Simulation summary

With PET-OMat-S+D3(BJ) (machine-learned potential), we obtain for Sr2CdCl6 (space group P-31m) (at 1.5 GPa) (remark: without LO-TO splitting) a highest optical phonon frequency at Γ of 212 cm-1. Calculations on Tl₂LiYI₆ (space group Fm3̄m) with GGA-PBEsol (remark: without LO-TO splitting) yield a highest optical phonon frequency at Γ of 251 cm-1. With SevenNet-l3i5 (machine-learned potential), we obtain for Cr₂Ta₂C₃ (space group C2/m) ((010)-plane biaxial strain: +1%) (remark: without LO-TO splitting) a highest optical phonon frequency at Γ of 650 cm-1. Calculations on WP2 (space group C2/m) (+3% uniaxial strain along [100]) with PET-MAD-S 1.6 (machine-learned potential) (remark: without LO-TO splitting) yield a highest optical phonon frequency at Γ of 403 cm-1. Experiment gives unstrained WP2 (C2/m) a highest zone-centre phonon of 508 cm⁻¹ (single crystal, Raman scattering). With DFT-LDA, we obtain for MgYNO (space group P4/mmm) (remark: without LO-TO splitting) a highest optical phonon frequency at Γ of 531 cm-1. With r²SCAN, we obtain for delafossite YCuO₂ (space group R3̄m) (remark: without LO-TO splitting) a highest optical phonon frequency at Γ of 679 cm-1. Calculations on PdAu₄Sn (space group C2/m) (+2.25% biaxial strain in (010), no Poisson relaxation) with HSE (remark: without LO-TO splitting) yield a highest optical phonon frequency at Γ of 125 cm-1. Calculations on AlBN₂ (space group R3m) (P = 4.5 GPa) with GGA-PBEsol (remark: without LO-TO splitting) yield a highest optical phonon frequency at Γ of 1039 cm-1. With GGA-PBEsol, we obtain for BeSnSb₂ (space group I4̄2d) (remark: without LO-TO splitting) a highest optical phonon frequency at Γ of 495 cm-1. With GGA-PBEsol, we obtain for BaSrMo₂O₈ (space group Pm) ((100)-plane biaxial strain: +0.8%) (remark: without LO-TO splitting) a highest optical phonon frequency at Γ of 909 cm-1. Experiment gives unstrained BaSrMo2O8 (alloy, I41/a) a highest zone-centre phonon of 892 cm⁻¹ (FT-Raman). With GGA-PBEsol, we obtain for Ag₄NiZn₃ (space group P4/mmm) (remark: without LO-TO splitting) a highest optical phonon frequency at Γ of 206 cm-1. With optB88-vdW, we obtain for 3R-NbS₂ ((0001)-plane biaxial strain: -1%) (remark: without LO-TO splitting) a highest optical phonon frequency at Γ of 378 cm-1. In the lab, unstrained NbS2 (3-layer polytype, R3m) shows a highest zone-centre phonon of 450 cm⁻¹ (Raman spectroscopy). Calculations on Mg₂Pd₂Al (space group Immm) with EAM (force field) (remark: doubtful: it relaxed to a cell whose proportions differ from the given one's by over 8%; without LO-TO splitting) yield a highest optical phonon frequency at Γ of 312 cm-1. With PET-OMAD-S (machine-learned potential), we obtain for B27-TiB (remark: without LO-TO splitting) a highest optical phonon frequency at Γ of 756 cm-1. With HSE, we obtain for TaNi₅ (space group F4̄3m) (remark: without LO-TO splitting) a highest optical phonon frequency at Γ of 457 cm-1. Calculations on BaSrTe₂O₈ (space group R3̄) with HSE (remark: without LO-TO splitting) yield a highest optical phonon frequency at Γ of 839 cm-1.